Computed values

PET-OMat-S (machine-learned potential) run on NiZnSe2 (R-3m), -0.8% biaxial strain in the (0001) plane finished: cell volume per atom = 17.3 Å³ per atom
rev-vdW-DF2 run on HfTi3Si3Ge (Pm), +2% uniaxial strain along [001], other dimensions held finished: DOS within ~0.2 eV of E_F = 0.329 states/eV per atom
HSE06@PBE run on PtH4 (I41md), +2% biaxial strain in the (001) plane finished: computed lowest direct band-gap energy E_dir = 3.647 eV
optB88-vdW run on InBSi (P63/mmc) finished: DOS within ~0.2 eV of E_F = 0.233 states/eV per atom
DFT-PBEsol run on MgZnO2 (P-4m2) finished: cell volume per atom = 11.8 Å³ per atom
PBE+U run on K2NiGeO4 (Pc) finished: cell volume per atom = 15.9 Å³ per atom
DFT (LDA) run on TaWMo3As5 (P3m1), on the lattice of TaWMo3P5 finished: computed energy gap = 0.00 eV
DFT-PBEsol run on PbSrTi2O6 (Fm-3m) finished: cell volume per atom = 12.0 Å³ per atom
MACE-MPA-0 (machine-learned potential) run on SnPbS2 (P4/mmm), +1.5% shear strain between [110] and [001] (remark: without LO-TO splitting) finished: top zone-centre optical mode = 126 cm^-1
PET-OMAD-S (machine-learned potential) run on LiInBr2 (P4/mmm) (remark: without LO-TO splitting) finished: top zone-centre optical mode = 307 cm^-1
DFT-PBEsol run on In2AlN2As (Imm2) finished: E_f = -0.28 eV/atom
DFT (LDA) run on chromium(III) sulfide (R-3), +2.4% uniaxial strain along [0001] finished: maximum spin magnetic moment on a single atom = 2.041 Bohr magnetons, total energy per atom referenced to zero strain = 2.455 meV/atom, uniaxial stress (tension positive) = 2.231 GPa [experimental value: unstrained Cr2S3 (β, R-3): ordered moment 1.82 μB (for Cr, 4.2 K, Cr III site)]
DFT-r2SCAN run on GeSi3O8 (C2/m), +2% biaxial strain in the (010) plane finished: cell volume per atom = 8.4 Å³ per atom
PET-OMAD-S (machine-learned potential) run on rubidium molybdate (Fd-3m) finished: lowest zone-centre optic mode frequency (negative when imaginary) = 35.97 cm^-1
Tersoff (force field) run on SiGe (Imm2), -2% biaxial strain in the (001) plane (remark: without LO-TO splitting) finished: top zone-centre optical mode = 529 cm^-1 [experimental value: Si0.5Ge0.5 (diamond-type random alloy, Fd-3m): highest zone-centre phonon 490 cm⁻¹ (film, 300 K, Raman scattering)]
DFT-PBEsol run on cubic perovskite lead metastannate finished: cell volume per atom = 13.5 Å³ per atom [experimental value: PbSnO3 (Fd-3m): volume 15.39 Å³/atom (diffraction)]
r2SCAN+rVV10 run on Hf2SnPtS8 (P2/m), -0.8% uniaxial strain along [100] finished: computed energy gap = 0.96 eV
PW91 run on D022 VAl3 (I4/mmm) finished: DOS within ~0.2 eV of E_F = 0.205 states/eV per atom, mean magnitude of the group velocity on the Fermi surface = 2.126 10⁵ m/s
PW91 run on NbFeZn2 (P4/mmm) finished: computed energy gap = 0.00 eV
AM05 run on Mn3Co2IrGe6 (Cmmm) finished: total magnetic moment per atom = 0.43 μ_B/atom
DFT-PBEsol run on Ta2MoCo9 (R3m), -1.6% biaxial strain in the (0001) plane finished: a = 4.985 Å, lattice constant c = 18.58 Å, density = 12.31 g cm⁻³, mean nearest-neighbour distance = 2.428 Å, shortest Co nearest-neighbour distance = 2.361 Å, largest Co–ligand distance in the first coordination shell = 2.624 Å
rigid-ion Morse (force field) run on rutile (titanium dioxide) (remark: without LO-TO splitting) finished: top zone-centre optical mode = 882 cm^-1 [experimental value: highest zone-centre phonon 826 cm⁻¹ (rutile, Raman)]
DFT-PBE run on B2 NiMn (Pm-3m), on the lattice of NiAl finished: DOS within ~0.2 eV of E_F = 0.740 states/eV per atom, electron spin polarization in an energy window around E_F = -63.39 %, maximum spin magnetic moment on a single atom = 3.453 Bohr magnetons
rev-vdW-DF2 run on GeGa2Te4 (R3m) (remark: doubtful) finished: DOS within ~0.2 eV of E_F = 0.257 states/eV per atom